DFT results

HISS gives Mn_Cr in L12 CrNi₃ (substituted fraction x = 1/8) (remark: doubtful: the cell isn't fully relaxed) a density of states N(E) averaged over approximately EF ± 0.4 eV of 0.263 states/eV per atom, an electron spin polarization in an energy window around EF of -32.30 %, a net μ_spin per cell of 58.01 μ_B and a highest spin moment of any atom of 4.514 μ_B.

rev-vdW-DF2 predicts that a sheet of PbO (Pnma) (2 layers) has an IP of 4.8 eV.

r2SCAN meta-GGA predicts that a (101̄0) slab of MgCd₂S₃ (film thickness ~10 Å, {211}-oriented with respect to the parent cubic axes, Mn in place of the outermost Cd) has an IP of 5.4 eV.

HSE06 hybrid DFT predicts that the (100) surface of HfGeSe (P4/nmm) (t_film = 11.1 Å) has a conduction band minimum below the vacuum level of 4.3 eV.

vdW-DF-C09 gives the (100) surface of In3Ga2Sn2 (C2/m) (10.2 Å film) (remark: doubtful) a density of states N(E) averaged over approximately EF ± 0.2 eV of 0.426 states/eV per atom.

PBEsol+DMFT predicts that Ta₂NbCo₂Mo₄ (C2/m) has a calculated energy band gap of 0.0 eV.

DFT-LDA gives LaMnF₅ (C2/c) (remark: not the ground state) a highest spin moment of any atom of 4.862 μ_B.

r2SCAN-L predicts that the (001) surface of AuSn4Sb (C2/c) (11.8 Å film) (remark: doubtful: it includes the strain energy of another functional's geometry) has a surface energy γ of 0.4 J/m2.

r2SCAN meta-GGA gives neutral Inᵢ in InAs (indium monoarsenide) (P4₂/mnm) (32-atom supercell, In-rich conditions) (remark: doubtful) an E_form of 1.6 eV.

HSE06 hybrid DFT gives a neutral In-on-Cu antisite (site 2 of 2) in Cu6Zn6In (C2/m) (26-atom cell) a density of states N(E) averaged over approximately EF ± 0.4 eV of 0.158 states/eV per atom.

HSE06 hybrid DFT gives the (100) surface of ZnSe (zinc monoselenide) (Pmmn) (t_film = 8.0 Å) a surface energy γ of 0.3 J/m2. As measured, ZnSe (F-43m) has a surface energy of 0.6 J/m² ((110) face, fracture energy, fracture experiments).

GGA-PBEsol predicts that Au_Cu in L12 PdCu₃ (Pm3̄m) (doped with 16.7% gold) has a density of states N(E) averaged over approximately EF ± 0.4 eV of 0.346 states/eV per atom.

DFT-LDA predicts that the (010) surface of PbSnSSe (Cm) (6.3 Å film) has a calculated lowest direct band-gap energy E_dir of 1.162 eV.

GGA-PBEsol predicts that B_C in Hf₄AuZnC₂ (P6̄m2) (substituted fraction x = 1/8) has a substitutional energy of 1.2 eV.

r2SCAN+rVV10 gives a 2D form of NbO₂I (Pnma) (layer count 2) an IP of 5.9 eV.

HSE12s gives the (010) surface of ordered In₀.₅Al₀.₅As₀.₂₅Sb₀.₇₅ (P1) (t_film = 8.8 Å) a conduction band minimum below the vacuum level of 3.8 eV.

r2SCAN+SOC predicts that neutral V_S in La₃N₂S (P3̄m1) (vs. pure elements, 24 atoms/cell) has an E_form of 5.1 eV.

GGA-PBEsol gives As_Si (11-fold site) in Ni₂Si (dinickel silicide) (P6̄2m) (substituted fraction x = 1/9) (remark: doubtful: the average over energy may be far from the value at the Fermi level itself, and can even change the other way) a density of states N(E) averaged over approximately EF ± 0.4 eV of 0.357 states/eV per atom.

RS-DDH predicts that neutral V_O (site 1 of 4) in LaNbO₄ (lanthanum orthoniobate) (P2₁) (24-atom simulation cell) has a calculated widest DOS gap near the Fermi level EF of 3.248 eV and a calculated ε(lowest unoccupied) − ε(highest occupied) of 1.369 eV. Experiment gives undoped LaNbO4 (monoclinic fergusonite, C2/c) a band gap of 4.35 eV (powder, UV-vis diffuse reflectance).

HSE06 hybrid DFT predicts that the (010) surface of Ta₂NbW₃ (Cmmm) (t_film = 6.8 Å) has a work function Φ of 4.9 eV.

HSE06 hybrid DFT predicts that Mn2FeAl3 (P4/mmm) has a net spin moment of 1.2 μB/atom.

r2SCAN meta-GGA predicts that W_Ti (site 1 of 2) in hexagonal barium metatitanate (substituted fraction x = 1/6) has a lattice parameter a of 5.742 angstrom, a c-axis lattice parameter of 13.99 angstrom, a mean distance between the dopant and its 6 nearest neighbours of 1.969 angstrom and an atomic volume change ΔΩ/Ω0 of 0.801 %.

DFT-LDA gives Al substituting for In in In3Se4 (P-43m) (16.7% Al) a density of states N(E) averaged over approximately EF ± 0.4 eV of 0.293 states/eV per atom.

DFT-LDA predicts that the (101) surface of BaFe₂Si₂ (I4/mmm) (t_film = 3.8 Å) (remark: doubtful: it includes the strain energy of another functional's geometry) has a surface energy γ of 1.7 J/m2.

HLE16 predicts that Na substituting for Ca in Ca2FePbO6 (P21/c) (1 in 8) (remark: not the ground state) has a net μ_spin per cell of 15 μ_B and a highest spin moment of any atom of 3.478 μ_B.

HSE06+D3(BJ) gives a 2D form of Ti₂TeSe₆ (C2/m) (layer count 2) a conduction band minimum below the vacuum level of 5.0 eV.

HSE06 hybrid DFT predicts that SnSSe (I2₁2₁2₁) has a lattice parameter a of 6.049 angstrom, a lattice parameter b of 6.271 angstrom and a c-axis lattice parameter of 10.05 angstrom.

HSE06 hybrid DFT predicts that neutral V_S (next to 3 Al and 1 Ga) in a sheet of GaAlS₃ (20-atom simulation cell) has an out-of-plane distance between the outermost atoms of 6.331 angstrom, an average outward relaxation of the first-neighbor shell around the defect of -0.103 angstrom and a largest host-atom relaxation distance of 0.979 angstrom.

HSE06 hybrid DFT predicts that a (110) slab of IrCoCuAl (approx. thickness 8 Å, Ga instead of the outermost Al) has a net spin moment of 0.5 μB/atom.

optB88-vdW predicts that Ag2HgO4 (I41/a) has an electron effective mass of 2.27 mₑ.

r2SCAN+SOC gives the (311) surface of fluorite-type PtAl2 (Fm-3m) (10.7 Å film) (remark: doubtful: it includes the strain energy of another functional's geometry) a surface energy γ of 1.9 J/m2.

HSEsol gives Pd2AgAuZn (Cmcm) a calculated energy band gap of 0.0 eV.